Computed values

Cs2TaSBr5 (I4mm) by PBEsol => calculated min. direct gap 1.771 eV
barium scandium oxide Ba<sub>2</sub>Sc<sub>2</sub>O<sub>5</sub> (Pbam), at 2 GPa by r2SCAN => calculated min. direct gap 3.295 eV
Pb<sub>7</sub>Se<sub>6</sub>Te (C2/m) by r²SCANh => calculated min. direct gap 1.047 eV
AgAuN2O6 (P2) by HSE06 => calculated min. direct gap 2.883 eV
potassium zinc chloride KZnCl<sub>3</sub> (Pm-3m) by HSE03 => calculated min. direct gap 3.346 eV
PdTeO<sub>3</sub> (P2<sub>1</sub>/m), -1% biaxial strain in the (001) plane by HSE06 => calculated min. direct gap 2.322 eV, median photon energy hν for optical transitions 7.046 eV
RbInBiH (P3m1) by HSE06 => calculated min. direct gap 0.430 eV, directionally averaged hole effective mass (harmonic mean) 0.076 m_e
Cs2PdH6 (Fm-3m), on the lattice of Rb2PdH6 by DD-RSH-CAM => calculated min. direct gap 5.744 eV
C<sub>5</sub>H<sub>3</sub>IN<sub>2</sub>O<sub>2</sub> (P1), at 4 GPa by DD-r²SCANH+SOC => calculated min. direct gap 2.911 eV, median photon energy hν for optical transitions 7.781 eV
lead zinc selenide PbZnSe<sub>2</sub> (I-42d) by PBE0 => calculated min. direct gap 2.514 eV
RbAg2AuSe2 (C2/m) by GW (G0W0 from r²SCAN) => calculated min. direct gap 2.950 eV
BaSrTi2Sn4O12 (I4mm), -2% biaxial strain in the (001) plane by GW (G0W0 from HSE06) => calculated min. direct gap 3.703 eV
B<sub>5</sub>N<sub>4</sub>P (Imm2) by PBEsol => calculated min. direct gap 0.154 eV
carbon disulfide (P4<sub>2</sub>/mnm) by HSE06+D3 => calculated min. direct gap 4.068 eV, single-crystal elastic constant C11 3.05 GPa, single-crystal elastic constant C12 3.28 GPa, single-crystal elastic constant C13 3.68 GPa, single-crystal elastic constant C33 6.35 GPa, single-crystal elastic constant C44 1.18 GPa
rhombohedral perovskite LAO by MGGAC => calculated min. direct gap 4.747 eV; vs experiment: band gap 5.6 eV (single crystal, optical measurement)
Ag2SbGaTe4 (C2) by HSE06 => calculated min. direct gap 1.293 eV
C8H7BrO2Ru (P-1) by GW (G0W0 from r²SCAN) => calculated min. direct gap 4.919 eV
Sn<sub>6</sub>Pb<sub>2</sub>Se<sub>7</sub>S (Cm), +1% biaxial strain in the (010) plane by LDA => calculated min. direct gap 0.553 eV
Sn<sub>2</sub>H<sub>2</sub>Cl<sub>4</sub> (P2<sub>1</sub>/c) by HSE06+D3(BJ) => calculated min. direct gap 4.474 eV, directionally averaged hole effective mass (harmonic mean) 1.930 m_e
BAl<sub>3</sub>P<sub>4</sub> (Amm2) by evGW@r²SCAN => calculated min. direct gap 2.078 eV
strontium lutetium fluoride SrLuF<sub>5</sub> (Immm), on the lattice of SrScF5 by vdW-DF-cx => calculated min. direct gap 5.814 eV
TlPbBr3 (Pnma) by N12-SX => calculated min. direct gap 3.664 eV
cadmium pyroniobate (C2/m) by PBEsol => calculated min. direct gap 3.221 eV
Pb<sub>3</sub>Ge<sub>5</sub>Se<sub>2</sub>Te<sub>6</sub> (Cm), +1% uniaxial strain along [100], other dimensions held by HSE06 => calculated min. direct gap 0.828 eV